Computed values

At the hybrid DFT (HSE06) level, a Se dopant on an O site in rhombohedral CaSnO3 (calcium tin oxide) [R-3, rhombohedral] (1 in 24) shows a lattice constant a of 5.541 Å, a lattice constant c of 15.59 Å, a mean distance from the doped site to its 4 nearest neighbours of 2.593 Å and a change in volume per atom of 3.634 %.

At the DFT (r2SCAN) level, a Ni dopant on a Ru site in tetragonal Sc-Ru-Cu compound Sc3Ru2Cu [P4/mmm, tetragonal] (12.5% Ni) shows a lattice constant a of 3.222 Å, a lattice constant c of 9.523 Å, a mean distance from the doped site to its 14 nearest neighbours of 2.957 Å and a change in volume per atom of -0.407 %.

At the DFT (r2SCAN) level, Te substituting for I (4-fold site) in RbMnI3 [P-1] (1 in 18) shows a lattice constant a of 7.587 Å, a lattice constant b of 7.779 Å, a lattice constant c of 8.614 Å, a mean distance from the doped site to its nearest neighbour of 2.569 Å and a change in volume per atom of -0.841 %.

According to r2SCAN+D3(BJ), a S dopant on an O site (3-fold site) in orthorhombic CuGeO3 (1 in 18) (remark: not the ground state) has a lattice constant a of 8.311 Å, a lattice constant b of 2.957 Å, a lattice constant c of 4.930 Å, a mean distance from the doped site to its 3 nearest neighbours of 2.224 Å and a change in volume per atom of 3.174 %.

According to DFT (r2SCAN), a Ni dopant on a Si site in orthorhombic Ru2Si (ruthenium silicide) [Pnma, orthorhombic] (1 in 8) has a lattice constant a of 5.216 Å, a lattice constant b of 4.005 Å, a lattice constant c of 7.431 Å, a mean distance from the doped site to its 10 nearest neighbours of 2.566 Å and a change in volume per atom of -0.360 %.

According to DFT (r2SCAN), YAg7Al5 [C2] has a lattice constant a of 10.68 Å, a lattice constant b of 9.137 Å and a lattice constant c of 5.353 Å.

According to DFT (r2SCAN), Rb2AgAuH6 [I4/mmm] has a lattice constant a of 5.946 Å and a lattice constant c of 9.133 Å.

At the DFT (r2SCAN) level, a Li dopant on an Au site in cubic Au-In compound AuIn2 [Fm-3m, cubic] (1 in 8) shows a lattice constant a of 6.559 Å, a mean distance from the doped site to its 8 nearest neighbours of 2.792 Å and a change in volume per atom of -0.332 %.

At the DFT (r2SCAN) level, a Sb dopant on a Sn site in A15 V3Sn (1 in 8) shows a lattice constant a of 4.932 Å, a mean distance from the doped site to its 12 nearest neighbours of 2.746 Å and a change in volume per atom of -0.206 %.

At the DFT (r2SCAN) level, tetragonal Sr2FeReO6 (remark: doubtful) shows a lattice constant a of 5.549 Å, a lattice constant c of 7.929 Å, a density of 6.982 g/cm³, a mean distance to the nearest neighbour of 2.083 Å and a shortest distance between two atoms of 1.935 Å. In the lab, it shows a = 5.56, c = 7.85 Å (tetragonal double perovskite).

According to DFT (r2SCAN), rhombohedral MgPbF6 (magnesium lead fluoride) [R-3, rhombohedral] has a lattice constant a of 5.184 Å and a lattice constant c of 14.17 Å. As measured, it has a = 5.25, c = 13.96 Å (LiSbF6 type, 298 K).

At the hybrid DFT (HSE06) level, Rb substituting for Cs in Cs2PdCl4 [P4/mmm] (12.5% Rb) shows a lattice constant a of 7.575 Å, a lattice constant c of 4.660 Å, a mean distance from the doped site to its 8 nearest neighbours of 3.482 Å and a change in volume per atom of -1.520 %.

At the DFT (r2SCAN) level, rhombohedral Mg2CrMn3S8 (magnesium chromium manganese sulfide) [R-3m, rhombohedral] shows a lattice constant a of 7.254 Å and a lattice constant c of 17.81 Å.

At the DFT (r2SCAN) level, CuAl2-type FeGe2 shows a lattice constant a of 5.925 Å and a lattice constant c of 4.911 Å. When it is measured, a = 5.899 Å (CuAl2 type).

According to DFT (r2SCAN), a Sb dopant on a S site in tetragonal Cd2HgSTe2 [I-4m2, tetragonal] (1 in 5) has a lattice constant a of 4.533 Å, a lattice constant c of 18.89 Å, a mean distance from the doped site to its 4 nearest neighbours of 2.815 Å and a change in volume per atom of 1.911 %.

At the r2SCAN+D3(BJ) level, a Ta dopant on a Hf site (site 2 of 3) in trigonal Hf3S4Te2 [P3m1, trigonal] (1 in 12) shows a lattice constant a of 3.708 Å, a lattice constant c of 18.65 Å, a mean distance from the doped site to its 6 nearest neighbours of 2.510 Å and a change in volume per atom of -1.325 %.

At the DFT (r2SCAN) level, a Li dopant on an Al site in 2H-AgAlO2 (1 in 8) shows a lattice constant a of 2.894 Å, a lattice constant c of 12.11 Å, a mean distance from the doped site to its 6 nearest neighbours of 2.011 Å and a change in volume per atom of -0.271 %.

At the DFT (r2SCAN) level, MgIr2 [P63/mmc] shows a lattice constant a of 5.164 Å, a lattice constant c of 8.397 Å, a density of 14.00 g/cm³, a mean distance to the nearest neighbour of 2.682 Å and a shortest distance between two atoms of 2.501 Å. Measurements on it find a = 5.169, c = 8.385 Å (diffraction).

According to DFT (r2SCAN), rhombohedral Mn-Ga compound MnGa [R-3m, rhombohedral] has a lattice constant a of 12.68 Å and a lattice constant c of 7.973 Å. Measurements on it find a = 12.605, c = 8.042 Å (single crystal, single-crystal X-ray diffraction).

At the DFT (r2SCAN) level, Bi substituting for Zr in Ba3Zr2PbO9 [P-3m1] (1 in 6) shows a lattice constant a of 6.009 Å, a lattice constant c of 7.361 Å, a mean distance from the doped site to its 6 nearest neighbours of 2.171 Å and a change in volume per atom of 1.466 %.

According to DFT (r2SCAN), tetragonal Sc-Pt-Ag compound ScPt2Ag [I4/mmm, tetragonal] has a lattice constant a of 4.116 Å and a lattice constant c of 7.780 Å.

At the DFT (r2SCAN) level, Pt substituting for Rh (11-fold site) in SrRh6Sb3As [P-6m2] (1 in 18) shows a lattice constant a of 7.518 Å, a lattice constant c of 4.000 Å, a mean distance from the doped site to its 11 nearest neighbours of 2.884 Å and a change in volume per atom of 0.428 %.

According to DFT (r2SCAN), tetragonal Mg-Rh-Ga compound Mg4RhGa [I4/mcm, tetragonal] has a lattice constant a of 6.504 Å and a lattice constant c of 10.85 Å.

At the DFT (PBEsol) level, an As dopant on a P site in orthorhombic Ni2PO5 [Fddd, orthorhombic] (1 in 4) shows a lattice constant a of 7.523 Å, a lattice constant b of 7.563 Å, a lattice constant c of 11.72 Å, a mean distance from the doped site to its 4 nearest neighbours of 1.691 Å and a change in volume per atom of 2.120 %.